DFT results

Compound  Symmetry  Case  Method  Remark  Result  lab value
orthorhombic AlCuCa  #74  (100) surface  r²SCAN  -  surface energy 0.95 J/m²  -
orthorhombic Mn₅Si₃B  #36  (100) surface  RPBE  -  adsorption energy of O by RPBE -0.27 eV; adsorption energy of C by RPBE 2.39 eV; adsorption energy of C less that of O by RPBE 2.65 eV  -
rhombohedral Zr₂Hf₅Ca₃N₁₀  #166  -  r²SCAN  -  shear modulus 159 GPa; Young's modulus 381 GPa  -
trigonal Ba₅Sb₄Te₃  #164  -  r2SCAN+rVV10  -  shear modulus 14 GPa; Young's modulus 36 GPa  -
hexagonal PbS (lead(II) sulfide)  #187  -  rev-vdW-DF2  -  energy above competing phases 49 meV/atom  -
rhombohedral In₁₇GdGeSe₈S₉  #160  -  HSE  -  calculated band gap 0.99 eV  -
orthorhombic Fe₂ScSiC  #63  -  r²SCAN  -  largest atomic moment 1.62 μB; magnetisation 0.00 T; size of the spin polarisation at Fermi level 0.00 %; lead of parallel spins over the best other order -81 meV per magnetic atom  -
trigonal Zr₂Tb₄N₅  #164  (011̄4) surface  r²SCAN  -  work function 2.44 eV  -
Ta6Mo5Pt  Immm  -  r²SCAN  -  magnetic moment 0.00 μB per atom  -
Rb2Y3BO4N2  R-3m  -  an estimate of Ce³⁺'s light (r2SCAN+U ΔSCF and a learned potential's force constants, scaled to measurement)  -  estimated energy of Ce³⁺'s 5d-4f emission 1.88 eV  -
monoclinic YHO (yttrium hydride oxide)  #14  -  PBE0  -  formation energy -2.37 eV per atom  -
rhombohedral AlLiC  #166  -  r²SCAN  -  bulk modulus 112 GPa  -
monoclinic LiRbO₂  #12  -  r²SCAN  -  density 3.65 g/cm³; cohesive energy 3.36 eV/atom  -
LiHfSnP3  P-3m1  -  r2SCAN+rVV10  -  density 5.21 g/cm³; energy above competing phases 91 meV/atom; cohesive energy 4.37 eV/atom; states at Fermi level 0.07 per eV per atom  -
Nb11VSi11B  Imm2  -  r²SCAN  -  calculated band gap 0.00 eV  -
rhombohedral TiInLaBaO₆  #146  -  r²SCAN  -  volume 13.5 Å³ per atom  -
monoclinic NaSi₃BO₈  #4  (001) surface  band alignment in G0W0 (on r2SCAN's bands)  -  ionisation energy by G0W0 at the most stable face 10.20 eV; electron affinity by G0W0 0.94 eV  -
BiSbTe4  P2/m  -  r2SCAN+rVV10  -  density 7.06 g/cm³; cohesive energy 2.64 eV/atom; states at Fermi level 0.584 per eV per atom  -
hexagonal AlZnLa₃SeS₆  #173  -  r2SCAN+rVV10  -  volume 23.5 Å³ per atom  -
Ni3SiBi2  P63/mmc  -  r²SCAN  -  formation energy -0.21 eV per atom  -
triclinic Zn₁₂Mg₁₂Tl₂Te₁₃Se₁₃  #1  (12̄0) surface  r²SCAN  -  surface energy 0.44 J/m²  -
rhombohedral Sn₂Pd₂Ir₂Hf₄SbAs  #160  (011̄5) surface  r²SCAN  may be polar  surface energy 1.91 J/m²  -
tetragonal Au₃CuTa₅  #107  -  r²SCAN  -  volume 17.0 Å³ per atom  -
tetragonal LaVO₄ (lanthanum vanadate)  #88  -  HSE  -  calculated least direct gap 4.80 eV; calculated band gap with spin-orbit coupling 4.68 eV  LaVO4 (P21/c): optical gap 3.4 eV (roughly, from a Tauc plot that assumes an indirect gap, at room temperature, by diffuse reflectance, on a polycrystal)